First-principles data

As measured, SnO2 (P42/mnm) has a longitudinal speed of sound of 7.05 km/s, a transverse speed of sound of 3.4 km/s (cassiterite, mean value for mineral) and a Debye temperature of 570 K. With rev-vdW-DF2, we obtain for rutile SnO2 [P42/mnm] a longitudinal elastic wave velocity of 6.64 km/s, a transverse speed of sound of 3.57 km/s and a characteristic Debye temperature Θ of 499 K.
In experiments on YbB6 (Pm-3m), the Debye temperature is 274 K. With PBE+D3, we obtain for ytterbium boride (YbB₆) [Pm-3m] a longitudinal elastic wave velocity of 6.86 km/s, a transverse speed of sound of 3.81 km/s and a characteristic Debye temperature Θ of 535 K.
In experiments on Ti2CS (P63/mmc), the longitudinal speed of sound is 8.2 km/s (hexagonal 211 MAX phase, ceramic, 300 K, ultrasonic echo-pulse), the transverse speed of sound is 5.2 km/s (hexagonal 211 MAX phase, ceramic, 300 K, ultrasonic echo-pulse) and the Debye temperature is 765 K (hexagonal 211 MAX phase, ceramic, calorimetric, specific heat). Calculations on Ti₂CS MAX phase with AM05 yield a longitudinal elastic wave velocity of 9.01 km/s, a transverse speed of sound of 5.51 km/s and a characteristic Debye temperature Θ of 787 K.
In the lab, TiRh (phase not stated) shows a Debye temperature of 383 K (calorimetric). Calculations on tetragonal TiRh with RPBE yield a longitudinal elastic wave velocity of 5.44 km/s, a transverse speed of sound of 2.41 km/s and a characteristic Debye temperature Θ of 325 K.
As measured, CsBr (Pm-3m) has a longitudinal speed of sound of 2.478 km/s (CsCl type, single crystal, 298 K, Hill average of single-crystal constants, ultrasonic pulse), a transverse speed of sound of 1.413 km/s (CsCl type, single crystal, 286 K, Hill average of single-crystal constants, ultrasonic pulse) and a Debye temperature of 151 K (CsCl type, 298 K). Calculations on CsCl-type CsBr [Pm-3m] with r2SCAN+rVV10 yield a longitudinal elastic wave velocity of 2.69 km/s, a transverse speed of sound of 1.56 km/s and a characteristic Debye temperature Θ of 153 K.
In experiments on LuPtBi (F-43m), the Debye temperature is 190 K (cubic half-Heusler, calorimetric, specific heat). Calculations on half-Heusler LuPtBi [F-43m] with optB88-vdW yield a longitudinal elastic wave velocity of 3.37 km/s, a transverse speed of sound of 1.74 km/s and a characteristic Debye temperature Θ of 199 K.
In the lab, PtAs2 (Pa-3) shows a Debye temperature of 325 K (approximate). With AM05, we obtain for sperrylite (PtAs₂) a longitudinal elastic wave velocity of 5.08 km/s, a transverse speed of sound of 2.93 km/s and a characteristic Debye temperature Θ of 369 K.
Experiment gives Pt (Fm-3m) a longitudinal speed of sound of 3.96 km/s (polycrystal, 293 K), a transverse speed of sound of 1.67 km/s (polycrystal, 293 K) and a Debye temperature of 229 K (calorimetric, low-temperature limit). Calculations on Pt with PBEsol yield a longitudinal elastic wave velocity of 4.16 km/s, a transverse speed of sound of 1.71 km/s and a characteristic Debye temperature Θ of 233 K.
With LDA, we obtain for platinum telluride (PtTe) [R-3m] a longitudinal elastic wave velocity of 3.14 km/s, a transverse speed of sound of 1.60 km/s and a characteristic Debye temperature Θ of 186 K.
Experimentally, Pd2HfAl (Fm-3m) has a Debye temperature of 177 K (cubic Heusler, calorimetric, heat capacity). Calculations on Heusler Pd₂HfAl [Fm-3m] with optB88-vdW yield a longitudinal elastic wave velocity of 4.12 km/s, a transverse speed of sound of 1.20 km/s and a characteristic Debye temperature Θ of 160 K.
In the lab, ZnO (P63mc) shows a longitudinal speed of sound of 6.4 km/s (zincite), a transverse speed of sound of 2945 m/s (single crystal, thickness shear mode) and a Debye temperature of 416 K (wurtzite, extrapolated to 0 K). Calculations on zinc oxide (ZnO) with PBEsol yield a longitudinal elastic wave velocity of 5.90 km/s, a transverse speed of sound of 2.66 km/s and a characteristic Debye temperature Θ of 392 K.
Experiment gives I (Cmce) a Debye temperature of 106 K (calorimetric, heat capacity Debye fit). With rev-vdW-DF2, we obtain for orthorhombic I [Cmce] a longitudinal elastic wave velocity of 2.30 km/s, a transverse speed of sound of 1.37 km/s and a characteristic Debye temperature Θ of 117 K.
In experiments on Mg2Ge (Fm-3m), the Debye temperature is 492 K (single crystal, from elastic constants). Calculations on antifluorite Mg2Ge [Fm-3m] with revTPSS yield a longitudinal elastic wave velocity of 6.03 km/s, a transverse speed of sound of 3.80 km/s and a characteristic Debye temperature Θ of 447 K.
In the lab, RuSb2 (Pnnm) shows a Debye temperature of 359 K (single crystal, calorimetric, specific heat). Calculations on marcasite-type RuSb₂ with r2SCAN+rVV10 yield a longitudinal elastic wave velocity of 5.29 km/s, a transverse speed of sound of 3.17 km/s and a characteristic Debye temperature Θ of 373 K.
In experiments on AuIn2 (Fm-3m), the Debye temperature is 187 K. Calculations on blue gold (AuIn₂) with r2SCAN+D3 yield a longitudinal elastic wave velocity of 3.23 km/s, a transverse speed of sound of 1.52 km/s and a characteristic Debye temperature Θ of 178 K.
Measurements on BaIrO3 (3C) find a Debye temperature of 335 K (calorimetric, low-temperature specific heat). Calculations on BaIrO3 [Pm-3m] with r2SCAN+D3 yield a longitudinal elastic wave velocity of 5.45 km/s, a transverse speed of sound of 2.85 km/s and a characteristic Debye temperature Θ of 404 K.
In experiments on MnNiSb (F-43m), the Debye temperature is 312 K (bulk value, inelastic neutron scattering). With rev-vdW-DF2, we obtain for half-Heusler MnNiSb a longitudinal elastic wave velocity of 4.88 km/s, a transverse speed of sound of 2.55 km/s and a characteristic Debye temperature Θ of 331 K.
In experiments on LuNiC2 (monoclinic CDW superstructure, Cm), the Debye temperature is 500 K (single crystal, calorimetric, low temperature specific heat). Calculations on lutetium nickel carbide (LuNiC₂) [Amm2] with BLYP yield a longitudinal elastic wave velocity of 5.42 km/s, a transverse speed of sound of 3.09 km/s and a characteristic Debye temperature Θ of 440 K.
In experiments on CaO (Fm-3m), the longitudinal speed of sound is 7.933 km/s (rock salt, 273 K, Hill average of single-crystal constants, ultrasonic pulse), the transverse speed of sound is 4.928 km/s (rock salt, single crystal, 298 K, Hill average from single-crystal constants, ultrasonic pulse) and the Debye temperature is 670 K (298 K, from elastic constants). With MS2, we obtain for calcium oxide (CaO) a longitudinal elastic wave velocity of 8.11 km/s, a transverse speed of sound of 4.90 km/s and a characteristic Debye temperature Θ of 673 K.
When CoSi2 (Fm-3m) is measured, the Debye temperature is 520 K (calorimetric, low-temperature specific heat). Calculations on CaF2-type CoSi₂ with r2SCAN+D3 yield a longitudinal elastic wave velocity of 7.81 km/s, a transverse speed of sound of 3.99 km/s and a characteristic Debye temperature Θ of 572 K.
Measurements on ReB2 (P63/mmc) find a Debye temperature of 731 K (hexagonal ReB2 type, 295 K, from elastic constants, resonant ultrasound spectroscopy). With BEEF-vdW, we obtain for hexagonal ReB₂ [P6₃/mmc] a longitudinal elastic wave velocity of 7.47 km/s, a transverse speed of sound of 4.66 km/s and a characteristic Debye temperature Θ of 726 K.
As measured, B6P (R-3m) has a Debye temperature of 1160 K (boron carbide type, from elastic constants, sound velocities). With rVV10, we obtain for B₆P [R-3m] a longitudinal elastic wave velocity of 13.3 km/s, a transverse speed of sound of 8.65 km/s and a characteristic Debye temperature Θ of 1367 K.
When PtHg2 (P4/mmm) is measured, the Debye temperature is 167 K (tetragonal, 199Hg Mössbauer recoil-free fraction). With revPBE+D3, we obtain for intermetallic PtHg₂ [P4/mmm] a longitudinal elastic wave velocity of 3.10 km/s, a transverse speed of sound of 1.46 km/s and a characteristic Debye temperature Θ of 171 K.
In experiments on Zr2Ni (I4/mcm), the longitudinal speed of sound is 4.3 km/s (tetragonal CuAl2-type, 300 K, ultrasonic sound velocity), the transverse speed of sound is 1.801 km/s (tetragonal CuAl2-type, 300 K, ultrasonic sound velocity) and the Debye temperature is 198 K (single crystal, from elastic constants, pulse-echo-overlap elastic constants at 4.2 K). Calculations on C16 Zr2Ni [I4/mcm] with r2SCAN+D3 yield a longitudinal elastic wave velocity of 4.52 km/s, a transverse speed of sound of 1.58 km/s and a characteristic Debye temperature Θ of 195 K.
Calculations on intermetallic YbIn₃ [Pm-3m] with revPBE+D3 yield a longitudinal elastic wave velocity of 3.33 km/s, a transverse speed of sound of 1.99 km/s and a characteristic Debye temperature Θ of 228 K.
With PBE+U, we obtain for Ni3S2 [R32] a longitudinal elastic wave velocity of 4.54 km/s, a transverse speed of sound of 2.17 km/s and a characteristic Debye temperature Θ of 286 K.
In experiments on TiFe (Pm-3m), the Debye temperature is 529 K (CsCl type, Mossbauer lattice temperature from 78-295 K slope, bare Fe atom mass assumed, 57Fe Mossbauer recoil-free fraction). Calculations on intermetallic TiFe [Pm-3m] with optB86b-vdW yield a longitudinal elastic wave velocity of 7.02 km/s, a transverse speed of sound of 3.84 km/s and a characteristic Debye temperature Θ of 542 K.
In the lab, CuGaSe2 (I-42d) shows a Debye temperature of 262 K (chalcopyrite, calorimetric, 0 K value, low-temperature specific heat). Calculations on chalcopyrite CuGaSe₂ [I-42d] with SCAN yield a longitudinal elastic wave velocity of 4.49 km/s, a transverse speed of sound of 2.41 km/s and a characteristic Debye temperature Θ of 284 K.
With r²SCAN, we obtain for rutile CrO2 [P42/mnm] a longitudinal elastic wave velocity of 9.23 km/s, a transverse speed of sound of 5.02 km/s and a characteristic Debye temperature Θ of 775 K.
Calculations on marokite (CaMn₂O₄) with r²SCAN yield a longitudinal elastic wave velocity of 6.94 km/s, a transverse speed of sound of 4.06 km/s and a characteristic Debye temperature Θ of 601 K.
Measurements on Zn (P63/mmc) find a longitudinal speed of sound of 4200 m/s, or 4.2 km/s, a transverse speed of sound of 2.44 km/s (298 K) and a Debye temperature of 327 K (low-temperature value). Calculations on hexagonal close-packed Zn with revPBE+D3 yield a longitudinal elastic wave velocity of 4.49 km/s, a transverse speed of sound of 2.55 km/s and a characteristic Debye temperature Θ of 345 K.
In experiments on LuH2 (Fm-3m), the Debye temperature is 361 K. With LDA, we obtain for fluorite-type LuH₂ a longitudinal elastic wave velocity of 4.38 km/s, a transverse speed of sound of 2.54 km/s and a characteristic Debye temperature Θ of 387 K.